compound, symmetry, case, method, result, measured
VSnS₄, -, "2D slab, ε_biax = +2% in plane", PET-OMat-S (machine-learned potential), "energy relative to the unstrained cell 7.235 meV/atom; mean in-plane stress, positive in tension 1.526 N/m", -
rock-salt zinc(II) oxide, -, "(001) biaxial strain, ε = +0.5%", rigid-ion Morse (force field), "energy relative to the unstrained cell 0.488 meV/atom; mean in-plane stress, positive in tension 1.705 GPa", -
CdSO4, I-4, -, GGA-PBEsol, density 3.249 g/cm³; mean distance to the nearest neighbour 1.601 Å; lattice constant a 5.289 Å; lattice constant c 7.617 Å; mean distance from the Cd site to its 4 nearest neighbours 2.168 Å, "CdSO4 (orthorhombic, Pmn21): density = 4.691 g/cm³"
copper(I) aluminate, No. 122, -, SevenNet-l3i5 (machine-learned potential), formation energy -1.86 eV/atom, -
Pb₄SSe₃, No. 123, -1.5% uniaxial strain parallel to [001], GGA-PBEsol, mean transverse strain 0.101 %, -
Al₂AsSb, No. 160, "(0001) biaxial strain, ε = -0.8%", HSE06@PBE, theoretical smallest direct gap 1.006 eV, -
MnTiO₂Br₂, No. 25, +2% biaxial (001) strain at constant perpendicular cell length, vdW-DF, magnetic moment 0.83 μB/atom, -
In₃Ga₄Sb₇, No. 160, -, GGA-PBEsol, formation energy -0.08 eV/atom, -
TaSnS₃Se, No. 156, -, PBE+D3(BJ), formation energy -0.62 eV/atom, -
L12 Pt3In, Pm-3m, -, MACE-MPA-0 (machine-learned potential), shear modulus (Hill average) 59.25 GPa; Young's modulus (Hill average) 160.9 GPa; elastic constant C11 243.3 GPa; elastic constant C12 161.6 GPa; elastic constant C44 75.98 GPa; Poisson's ratio (Hill average) 0.358, -
cubic cesium lead trichloride, -, -, GGA-PBE, Poisson's ratio (Hill average) 0.314; longitudinal speed of sound in a polycrystal 2.963 km/s; transverse speed of sound in a polycrystal 1.544 km/s; elastic Debye temperature 153.2 K, "Poisson's ratio = 0.373 (cubic perovskite, 323 K, Hill average of single-crystal constants, pulse ultrasonic elastic constants), longitudinal speed of sound = 2.594 km/s (cubic perovskite, single crystal, 323 K, isotropic Hill average from single-crystal elastic constants, ultrasonic pulse), transverse speed of sound = 1.166 km/s (cubic perovskite, 323 K, isotropic Hill average from single-crystal constants, pulse ultrasonic elastic constants), Debye temperature = 119 K (cubic perovskite, 323 K, from elastic constants, from Hill average velocities, pulse ultrasonic elastic constants)"
Ti₃Ni₄, No. 148, -, LDA, density of states within about 0.4 eV of the Fermi level 0.952 states/eV per atom, -
bismuth telluride chloride, No. 186, -, r2SCAN+SOC, electron effective mass 0.46 m_e, "BiTeCl (P63mc): electron mass = 0.2 m_e (doped, in the basal plane, Shubnikov-de Haas oscillations)"
Ni3Al, Fm-3m, at 12 GPa, LAK, volume 10.8 Å³/atom, -
Li₂BiNbO₆, No. 146, -, revPBE, theoretical band gap 0.90 eV, -
KLaSiS₄, No. 11, -1% uniaxial strain parallel to [100], GGA-PBEsol, theoretical band gap 2.50 eV, -